Calculated properties

In the lab, TeI (P-1) shows a band gap of 1.1 eV (300 K, thermal activation).
Q: What does PBE0@PBE give for α-tellurium(I) iodide?
A: The calculated smallest direct gap is 1.841 eV.

In experiments on bulk InN (P63mc), the band gap is 0.69 eV.
Q: What does HSE06 give for the (11-20) surface of wurtzite InN (P63mc) (3.5 Å film)?
A: The calculated smallest direct gap is 2.171 eV.

Q: What does HSE06@PBE give for Ca2NCl (P-3m1)?
A: The calculated smallest direct gap is 3.512 eV.

Q: What does HSE06@PBE give for a (11-20)-oriented trigonal GaAlBAs3 surface (P3m1, no. 156) (slab thickness = 5.8 Å)?
A: The calculated smallest direct gap is 0.925 eV.

Q: What does HSE06@PBE give for a (101)-oriented tetragonal bismuth oxyselenide surface (I4/mmm, no. 139) (slab thickness = 3.7 Å)?
A: The calculated smallest direct gap is 2.720 eV.

Task: estimate the r2SCAN result for a slab model of the (100) surface of ordered Hf0.5Ti0.5O2 (with a thickness of about 12 Å, orientation given in the ordered crystal's own axes).
Answer: calculated smallest direct gap 3.968 eV

Experiment gives bulk Ga2O3 (corundum, R-3c) a smallest direct gap of 5.32 eV.
Task: estimate the WC result for a (0001)-oriented α-gallia surface (R-3c, no. 167) (slab thickness = 9.0 Å).
Answer: calculated smallest direct gap 2.913 eV

When PbI2 (P-3m1) is measured, the band gap is 2.3 eV.
Task: estimate the PBE+D3(BJ) result for 6R-PbI2 (R-3m).
Answer: calculated smallest direct gap 2.213 eV

In experiments on bulk Ag2O (Pn-3m), the band gap is 1.4 eV (direct, approximate).
Task: estimate the HSE06@PBE result for a (111)-oriented cuprite-type argentous oxide surface (slab thickness = 10.7 Å).
Answer: calculated smallest direct gap 1.426 eV

Task: estimate the HSE06 result for a (010)-oriented orthorhombic YSc2N3 surface (Immm, no. 71) (slab thickness = 7.0 Å).
Answer: calculated smallest direct gap 1.246 eV

Task: estimate the PBE0@PBE result for matlockite-type SrFBr (P4/nmm).
Answer: calculated smallest direct gap 7.145 eV

Q: What does HSE06 give for a (11-20)-oriented rhombohedral InScO3 surface (R3c, no. 161) (slab thickness = 5.5 Å)?
A: The calculated smallest direct gap is 3.259 eV.